Simulation summary

Crystal, Symmetry, Case, measured, Method, Remark, Result
potassium metagallate, I-42d, -, -, LDA, -, electron band mass 0.39 mₑ
CdSiTeO6, P312, -, -, PBEsol, doubtful, hole effective mass m_h* harmonically averaged over directions 1.165 mₑ
Li7Co, I4/mmm, -, -, MACE-MPA-0 (machine-learned potential), -, lowest zone-centre optic mode frequency (negative when imaginary) 138.5 cm⁻¹
Ga3La2Ba, P4/mmm, -, -, PBEsol, -, c33 66.44 GPa; c44 33.41 GPa; ν (Hill average) 0.270; longitudinal wave velocity of the polycrystalline aggregate 3.514 km/s; polycrystalline shear wave velocity 1.972 km/s; elastic Debye temperature θ_D 216.5 K
Ge2CN4, Aea2, -, -, RS-DDH, -, calculated energy gap 6.06 eV
Bi2O2Se, I4/mmm, -, -, HSE06, -, calculated energy gap 1.10 eV
AgLiTe, F-43m, -, -, MACE-MPA-0 (machine-learned potential), without LO-TO splitting, highest Γ-point phonon frequency 172 cm⁻¹
Cu4NbZn, F-43m, same cell size and shape as MgNbCu4, -, r2SCAN, -, DOS within ~0.2 eV of E_F 0.799 states/eV per atom
Sn2Ru2LaCa, P4mm, -, -, optB88-vdW, doubtful: it includes the strain energy of another functional's geometry, enthalpy of formation -0.46 eV/atom
Rh3ScC, Pm-3m, -, -, LDA, -, enthalpy of formation -0.52 eV/atom
MoBr6, R-3, under 4 GPa pressure, -, HSE06, -, calculated energy gap 0.42 eV
ordered Rb0.5Na0.25Li0.25Br, P4mm, -, -, LDA, -, V/N 30.5 A^3/atom
wurtzite CdS, P63mc, -0.75% uniaxial strain along [1-100], "unstrained CdS (wurtzite, P63mc): band gap = 2.41 eV (300 K)", HISS+SOC, -, calculated energy gap 2.67 eV
ordered ZrNbSn0.5Ge0.5, Cmcm, -, -, rVV10, doubtful: it includes the strain energy of another functional's geometry, enthalpy of formation -0.42 eV/atom
Zr3Mg, Pm-3m, -, -, r2SCAN, doubtful, mean carrier speed at the Fermi energy 2.005 10⁵ m/s
AlMg2Li3Y3La3, Imm2, same cell size and shape as La3Y3Zn3Mg2Al, -, PBEsol, without LO-TO splitting, highest Γ-point phonon frequency 312 cm⁻¹
Ta4NbW5, P4/mmm, -, -, PBEsol, -, enthalpy of formation -0.09 eV/atom
Zn2Cd2MgSr, P-3m1, -, -, r²SCAN+rVV10, -, V/N 22.9 A^3/atom
LuAcNa2Se4, P2/m, -, -, r²SCAN+SOC, -, enthalpy of formation -1.93 eV/atom
Ru2CO, I41/amd, -, -, r2SCAN, -, V/N 10.6 A^3/atom
Ni2In-type calcium difluoride, P63/mmc, -, CaF2 (Fm-3m): formation enthalpy = -1228 kJ/mol (298 K), RPA@r²SCAN, -, enthalpy of formation -3.98 eV/atom
B2 HfCo, Pm-3m, -, volume = 15.84 Å³/atom (diffraction), LDA, not the ground state, V/N 14.5 A^3/atom
zinc-blende AlAs, F-43m, +1.5% shear strain between [001] and [110], unstrained AlAs (F-43m): band gap = 2.17 eV (300 K), PBEsol, -, calculated energy gap 1.27 eV
Ti2ZrO, Imma, -, -, r2SCAN, "doubtful: the cells may differ in a second way, such as a distortion that only some of them made, so their differences needn't come from the stated change", average distance from Ti to its 2 nearest neighbors 2.063 Å